Crystal & Space group & System & Theory & Remark & Result & lab value \\
\hline
rhombohedral rubidium indium bismuth chloride Rb₂InBiCl₆ & R3, #146 & fixed K₂InBiCl₆ cell & HSE06 hybrid DFT & - & calculated band-gap energy 2.7 eV & - \\
cubic Re-Mn-Ga compound ReMn₂Ga & Fm-3m, #225 & - & BEEF-vdW & - & heat of formation 0.0 eV/atom & - \\
orthorhombic silver thallium manganese telluride AgTlMnTe₂ & F222, #22 & at 0.5 gigapascals & HSE06 hybrid DFT & - & average volume per atom 29 Å³ per atom & - \\
triclinic Zn₃Hg₃S₅Se & P1, #1 & - & DFT (PBEsol) & - & calculated band-gap energy 0.5 eV & - \\
tetragonal W-Ta compound W₅Ta & P4/mmm, #123 & biaxial ε_∥ = +1%, (001) plane & EAM (force field) & - & average volume per atom 16 Å³ per atom & - \\
cubic cobalt silicide Co₃Si & Pm-3m, #221 & - & DFT (PBEsol) & - & density of states N(E) averaged over approximately E_F ± 0.2 eV 1.376 states/eV per atom; mean Fermi speed 1.929 10⁵ m/s; spin polarisation near the Fermi level -33.88 %; polycrystalline shear modulus in the Voigt-Reuss-Hill approximation 135.2 GPa; VRH Young's modulus 346.4 GPa; second-order elastic constant C11 379.0 GPa & - \\
orthorhombic Ga₄GeO₄ & Cmc2₁, #36 & - & SevenNet-l3i5 (machine-learned potential) & without LO-TO splitting & top zone-centre optical mode 588 cm-1 & - \\
triclinic C₂₆H₁₈Se₂ & P-1, #2 & - & rVV10 & doubtful: the cell isn't fully relaxed & average volume per atom 10 Å³ per atom & volume = 11.06 Å³/atom (292 K, diffraction) \\
ε-indium monoselenide & - & +3.6% uniaxial deformation along [11-20] & HSE06+D3 & - & calculated smallest direct gap 0.939 eV; E_strain 6.764 meV/atom; longitudinal stress in uniaxial tension (+) or compression (−) 1.969 GPa & unstrained InSe (P-6m2): band gap = 1.31 eV (4 K, near-band-edge photoluminescence peak) \\
monoclinic C₇H₃F₂N & P2₁/m, #11 & at 4 gigapascals & rVV10 & - & lowest optical phonon frequency at Γ (imaginary shown as negative) 45.92 cm-1 & - \\
tetragonal In₇P₅As₂ & I-4m2, #119 & - & PET-OMAD-S (machine-learned potential) & without LO-TO splitting & top zone-centre optical mode 321 cm-1 & - \\
tetragonal Co-Pt-Al compound Co₂PtAl₃ & P4/mmm, #123 & - & SevenNet-l3i5 (machine-learned potential) & - & polycrystalline shear modulus in the Voigt-Reuss-Hill approximation 53.02 GPa; VRH Young's modulus 145.3 GPa; second-order elastic constant C11 222.9 GPa; second-order elastic constant C12 160.1 GPa; second-order elastic constant C13 170.6 GPa; second-order elastic constant C33 235.4 GPa & - \\
GaAl3BN5 & R3m & - & DFT-LDA & - & harmonic mean of the directional hole effective masses 0.677 m₀ & - \\
orthorhombic yttrium cobalt copper sulfide Y₄CoCuS₂ & Amm2, #38 & biaxial ε_∥ = -3%, (001) plane & r2SCAN meta-GGA & - & density of states N(E) averaged over approximately E_F ± 0.2 eV 0.647 states/eV per atom; E_strain 25.44 meV/atom; mean in-plane stress σ_∥ (positive = tensile) -6.588 GPa & - \\
monoclinic titanium platinum nickel silicide TiPtNi₂Si₄ & Pm, #6 & - & r2SCAN meta-GGA & - & average volume per atom 14 Å³ per atom & - \\
trigonal zirconium tin selenide ZrSn₃Se₈ & P-3m1, #164 & shear strain of +1.12% between the [11-20] and [0001] directions & r2SCAN+D3(BJ) & - & E_strain 0.096 meV/atom; shear stress τ 0.102 GPa & - \\
monoclinic rubidium silver thallium fluoride Rb₂AgTlF₆ & C2/m, #12 & - & LMBJ & - & calculated band-gap energy 2.8 eV & - \\
tetragonal Ta-Nb-Co-Mo compound TaNbCo₄Mo₂ & P-4m2, #115 & - & r2SCAN-L & - & density of states N(E) averaged over approximately E_F ± 0.2 eV 1.343 states/eV per atom & - \\
tetragonal Cu₃AsTe₄ & I-42m, #121 & shear strain of +1.5% between the [110] and [001] directions & r2SCAN meta-GGA & - & density of states N(E) averaged over approximately E_F ± 0.2 eV 0.324 states/eV per atom; E_strain 0.555 meV/atom; shear stress τ 0.445 GPa & - \\
tetragonal iron aluminum germanide Fe₆AlGe & P4/mmm, #123 & - & r2SCAN meta-GGA & - & net magnetic moment μ 1.8 μB per atom & - \\
monoclinic Mo-Ir-Ni compound MoIrNi & P2₁/m, #11 & biaxial ε_∥ = -1.5%, (001) plane & DFT (PBEsol) & - & density of states N(E) averaged over approximately E_F ± 0.2 eV 0.735 states/eV per atom; E_strain 8.190 meV/atom; mean in-plane stress σ_∥ (positive = tensile) -6.643 GPa & - \\
tetragonal Ba-Co-Ga compound BaCoGa₆ & P4/mmm, #123 & at 15 gigapascals & r2SCAN meta-GGA & - & average volume per atom 16 Å³ per atom & - \\
rhombohedral Nb-W compound Nb₂W₅ & R-3m, #166 & biaxial ε_∥ = +2%, (11-20) plane & r2SCAN meta-GGA & - & c 19.86 Å; theoretical density 15.60 g/cc; average nearest-neighbour interatomic distance 2.744 Å; shortest center-to-vertex distance in the Nb coordination polyhedron 2.759 Å; longest Nb bond length in the first coordination shell 2.889 Å; ε_zz (z normal to the (11-20) plane) -1.807 % & - \\
Ru6CoCu & Pm-3 & - & r2SCAN meta-GGA & - & unit-cell edge length a 4.746 Å; theoretical density 11.32 g/cc; average nearest-neighbour interatomic distance 2.443 Å & - \\